DFT results

compound	symmetry	system	functional	remark	result	measured
Cd2Zn4S3Se3	Pm, monoclinic	-	DFT-r2SCAN	-	calculated largest Eg near the Fermi energy 1.618 eV; calculated HOMO-LUMO energy gap ΔEHL 1.618 eV	-
beta-Y2Si2O7	C2/m	Na substituting for Y, 1 in 6	DSH	-	calculated largest Eg near the Fermi energy 4.906 eV; calculated HOMO-LUMO energy gap ΔEHL 2.153 eV; M_tot per cell 2 Bohr magnetons; max. atomic spin moment ms 0.719 Bohr magnetons	-
CsLiMnTe2	I-4m2	-	DD-r²SCANH	not the ground state	calculated largest Eg near the Fermi energy 2.898 eV; calculated HOMO-LUMO energy gap ΔEHL 2.898 eV; max. atomic spin moment ms 4.503 Bohr magnetons	-
Lu2MnSe4	I41/amd, tetragonal	Hf_{Lu} defect, 1 out of 8	DFT-r2SCAN	doubtful: the moment doesn't fit the electron count, so bands are partly filled on this k-mesh	calculated largest Eg near the Fermi energy 0.710 eV; calculated HOMO-LUMO energy gap ΔEHL 0.000 eV	-
ScAlN2	Pm, monoclinic	-	optB86b-vdW	-	calculated largest Eg near the Fermi energy 0.749 eV; calculated HOMO-LUMO energy gap ΔEHL 0.749 eV	-
In6GaP5As2	Cm	-	DFT-HSE06	-	calculated largest Eg near the Fermi energy 0.710 eV; calculated HOMO-LUMO energy gap ΔEHL 0.710 eV	-
CuBiIn4Se8	R3m, rhombohedral	neutral V_{Se} defect (next to 1 Cu and 3 In), simulation box of 28 atoms	HISS	-	calculated largest Eg near the Fermi energy 1.116 eV; calculated HOMO-LUMO energy gap ΔEHL 1.116 eV	-
Na3AsSe3	R3c, rhombohedral	Si_{As} defect, 1 out of 4	DFT-r2SCAN	-	calculated largest Eg near the Fermi energy 1.143 eV; calculated HOMO-LUMO energy gap ΔEHL 1.143 eV	-
ZrTeS4	-	Se_{S} defect (next to 2 Te and 1 Zr) in a sheet, 1 out of 48	DFT-r2SCAN	doubtful: the cells may differ in a second way, such as a distortion that only some of them made, so their differences needn't come from the stated change	calculated largest Eg near the Fermi energy 1.538 eV; calculated HOMO-LUMO energy gap ΔEHL 1.538 eV	-
MgCdSi2P4	I-4, tetragonal	Hg_{Cd} defect, 1 out of 4	r²SCANh	-	calculated largest Eg near the Fermi energy 2.224 eV; calculated HOMO-LUMO energy gap ΔEHL 2.224 eV	-
SnPt3S8	-	sheet	HSE03+SOC	-	calculated largest Eg near the Fermi energy 2.180 eV; calculated HOMO-LUMO energy gap ΔEHL 2.180 eV	-
Y3Sc2Al3O12	Ia-3d, cubic	-	DFT-r2SCAN	-	calculated largest Eg near the Fermi energy 4.959 eV; calculated HOMO-LUMO energy gap ΔEHL 4.959 eV	band gap = 6.0 eV (garnet, 298 K)
Sr2LuBiO6	P21/c, monoclinic	Hf_{Lu} defect, 1 out of 4	DFT-HSE06	doubtful	calculated largest Eg near the Fermi energy 2.422 eV	-
RbFeSe2	C2/c, monoclinic	neutral V_{Rb} defect, simulation box of 32 atoms	HLE16	doubtful: the moment doesn't fit the electron count, so bands are partly filled on this k-mesh	calculated largest Eg near the Fermi energy 0.737 eV; calculated HOMO-LUMO energy gap ΔEHL 0.000 eV	-
kesterite Cu2ZnGeS4	I-4	Au substituting for Zn, 1 in 4	DFT-HSE06	-	calculated largest Eg near the Fermi energy 1.577 eV; calculated HOMO-LUMO energy gap ΔEHL 0.000 eV	undoped Cu2ZnGeS4 (I-4): band gap = 2.11 eV (10 K, optical transmission)
orthorhombic MgSiN2	Pna21	Hf substituting for Mg, 1 in 8	DFT-HSE06	-	calculated largest Eg near the Fermi energy 3.740 eV; calculated HOMO-LUMO energy gap ΔEHL 0.778 eV; M_tot per cell 2 Bohr magnetons; max. atomic spin moment ms 0.613 Bohr magnetons	undoped MgSiN2 (Pna21): band gap = 5.6 eV (X-ray emission and absorption)
Ge2SSe	Cm, monoclinic	neutral V_{Ge} defect (site 7 of 8), simulation box of 48 atoms	DFT-HSE06	-	calculated largest Eg near the Fermi energy 0.346 eV; calculated HOMO-LUMO energy gap ΔEHL 0.000 eV	undoped Ge2SSe (alloy, Pnma): band gap = 1.28 eV (optical absorption)
AsSe2	-	neutral V_{Se} defect (next to 1 As) in a sheet, simulation box of 30 atoms	DFT-HSE06	-	calculated largest Eg near the Fermi energy 1.662 eV; calculated HOMO-LUMO energy gap ΔEHL 1.662 eV	-
Sc2In3AlN6	P31m, trigonal	As_{N} defect (next to 3 In and 1 Sc), 1 out of 18	DSH	-	calculated largest Eg near the Fermi energy 2.016 eV; calculated HOMO-LUMO energy gap ΔEHL 2.016 eV	-
MgZnIn4O8	R3m, rhombohedral	neutral V_{O} defect (next to 2 In, 1 Mg and 1 Zn), simulation box of 28 atoms	DFT-r2SCAN	-	calculated largest Eg near the Fermi energy 0.532 eV; calculated HOMO-LUMO energy gap ΔEHL 0.532 eV	-
Ga3P2As	Pmn21, orthorhombic	-	DFT-PBEsol	-	calculated largest Eg near the Fermi energy 1.186 eV; calculated HOMO-LUMO energy gap ΔEHL 1.186 eV	-
cubic antiperovskite Sr3SnO	-	Ag_{Sr} defect, 1 out of 24	DFT-HSE06	-	calculated largest Eg near the Fermi energy 0.306 eV; calculated HOMO-LUMO energy gap ΔEHL 0.000 eV	-
BaB2GeO6	R-3	-	r²SCAN+rVV10	-	calculated largest Eg near the Fermi energy 4.931 eV; calculated HOMO-LUMO energy gap ΔEHL 4.931 eV	-
BaV2O6	C2/m, monoclinic	neutral v_{V} defect, simulation box of 27 atoms	DFT-HSE06	doubtful	calculated largest Eg near the Fermi energy 1.936 eV	-